Calculations on ordered PtS0.5Se1.5 (P-3m1, trigonal) with r²SCAN yield a density of states within about 0.4 eV of the Fermi level of 0.200 states/eV per atom. With GGA-PBE, we obtain for oxygen incorporated on the carbon sublattice (OC) (next to 6 Ta) in ordered Ta0.5Nb0.5C (P-6m2, hexagonal) (1 out of 16) a lattice constant a of 3.150 Å, a lattice constant c of 10.71 Å, a mean distance from the doped site to its 6 nearest neighbours of 2.386 Å and a change in volume per atom of 0.061 %. With LDA, we obtain for Y2ScLaO6 (R3, rhombohedral) a volume of 13.8 Å³/atom. With GGA-PBEsol, we obtain for a (11-20) slab of ordered Mg0.5Zn0.5O (P3m1, trigonal) (d_slab = 4.9 Å) an electron affinity of 3.49 eV. Calculations on Mg3Hg3SeS5 (P31m, trigonal) with LDA yield a hole mass (harmonic mean over directions) of 0.197 m_e. Calculations on a neutral vacancy on the silicon sublattice (VSi) (site 5 of 7) in ordered Sn0.125Si0.875C (Cm, monoclinic) (32-atom simulation cell, with respect to the elemental phases) with WC (remark: doubtful: it includes the strain energy of another functional's geometry) yield a defect formation energy of 7.35 eV. Calculations on a neutral vacancy on the sulfur sublattice (VS) (next to 2 Mo and 1 Ta) in MoWTa2S8 (Pmm2, orthorhombic) (24-atom simulation cell, with respect to the elemental phases) with PBE+D3(BJ) yield a defect formation energy of 3.29 eV. Calculations on ZrNBr (Pmmn) with LDA yield an energy of formation of -2.19 eV/atom. With B3LYP, we obtain for Sb2Se3 (Pnma) a calculated widest gap near the Fermi level of 1.752 eV and a calculated gap between filled and empty levels of 1.752 eV. Experimentally, Sb2Se3 (Pnma) has a band gap of 1.2 eV (orthorhombic, 0 K, approximate). Calculations on W2S3O3 (Fmmm, orthorhombic) with r²SCAN yield a density of states within about 0.4 eV of the Fermi level of 0.273 states/eV per atom. Calculations on oxygen incorporated on the carbon sublattice (OC) (next to 2 Ta and 4 W) in W3TaC4 (Pmm2, orthorhombic) (1 out of 16) with GGA-PBEsol yield a density of states within about 0.4 eV of the Fermi level of 0.239 states/eV per atom. With LDA, we obtain for a neutral vacancy on the zinc sublattice (VZn) (next to 1 S and 3 Se) in ordered ZnS0.5Se0.5 (R3m, rhombohedral) (28-atom simulation cell, with respect to the elemental phases) (remark: doubtful: it includes the strain energy of another functional's geometry) a defect formation energy of 3.57 eV. With GGA-PBEsol, we obtain for a (0 1 0) slab of Nb2TiN3 (Cmcm, orthorhombic) (d_slab = 22.9 Å) a density of states within about 0.2 eV of the Fermi level of 0.400 states/eV per atom. With LDA, we obtain for L12 SnMg3 a calculated band gap of 0.00 eV. Calculations on a two-dimensional (2D) nanosheet of 1T-stannic selenide (1L nanosheet) with rev-vdW-DF2 yield a mean electron mass of 0.33 m_e. With GGA-PBE, we obtain for a (1 1 0) slab of fluorite cadmium difluoride (Fm-3m, cubic) (d_slab = 11.2 Å) a surface energy of 0.68 J/m2. Calculations on a two-dimensional (2D) nanosheet of B4N3P (R-3m, rhombohedral) (5 monolayers) with LDA (remark: doubtful) yield an electron affinity of 3.64 eV. With GGA-PBE, we obtain for substitutional vanadium in body-centered cubic molybdenum (1 out of 32) a substitution energy of -0.46 eV. With GGA-PBEsol, we obtain for phosphorus incorporated on the nitrogen sublattice (PN) in delta′-dititanium nitride (I41/amd, tetragonal) (1 out of 10) (remark: doubtful: it includes the strain energy of another functional's geometry) a substitution energy of 4.28 eV. Calculations on a neutral vacancy on the zinc sublattice (VZn) in chalcopyrite-type zinc germanium diphosphide (supercell size: 40 atoms) with GGA-PBE (remark: doubtful) yield a net spin moment of the cell of 0.373 μB and a largest spin moment on one atom of 0.028 μB. With GGA-PBEsol, we obtain for a (11-20) slab of GeMg2Se3 (P-3m1, trigonal) (d_slab = 7.9 Å) an electron affinity of 3.59 eV. With GGA-PBE, we obtain for InScYN3 (Amm2, orthorhombic) a mean electron mass of 0.31 m_e. With GGA-PBE, we obtain for beta-quartz GeO2 (P6222) a volume of 16.7 Å³/atom. In the lab, GeO2 (P42/mnm) shows a volume of 9.21 Å³/atom (diffraction). With GGA-PBEsol, we obtain for a (11-20) film of AsP (about 9 Å thick) a lattice constant a of 3.828 Å, a lattice constant b of 5.279 Å, a mean distance to the nearest neighbour of 2.304 Å and a height between the outermost atoms of 7.105 Å. With GGA-PBE, we obtain for ordered Hf0.5Ti0.5O2 (P21/c, monoclinic) an energy of formation of -3.26 eV/atom. In experiments on HfTiO4 (orthorhombic alpha-PbO2 type, disordered, Pbcn), the formation enthalpy is -2034 kJ/mol (powder, 298 K, oxide-melt solution calorimetry with tabulated oxide enthalpies). Calculations on a sheet of In5GaTe4Se2 with LAK (remark: doubtful) yield an electron affinity of 3.48 eV. Calculations on a (0 0 1) slab of elemental cadmium (I4/mmm, tetragonal) (d_slab = 7.2 Å) with r²SCAN (remark: doubtful) yield a work function of 3.99 eV. When Cd (hcp (A3), P63/mmc) is measured, the work function is 3.92 eV (thermionic). With GGA-PBE, we obtain for a sheet of 3R-WS2 (R3m) (4 layers) (remark: doubtful) an ionization energy of 4.92 eV. As measured, WS2 (R3m) has an ionisation energy of 5.74 eV (film, 1 layer). With r²SCAN, we obtain for a (0 0 1) slab of fcc palladium (d_slab = 5.9 Å) a work function of 5.10 eV. Experiment gives Pd (Fm-3m) a work function of 5.22 eV (polycrystal, photoelectric effect). With GGA-PBEsol, we obtain for the (010) surface of CoCuSi2 (Pmc21) (5.6 Å film) a work function of 4.15 eV. With GGA-PBEsol, we obtain for CuAu-I ordered InGaAs2 (P-4m2) a lattice constant a of 4.155 Å and a lattice constant c of 5.904 Å. Calculations on SnSi3 (P3m1) with GGA-PBE yield a volume of 24.0 Å³/atom.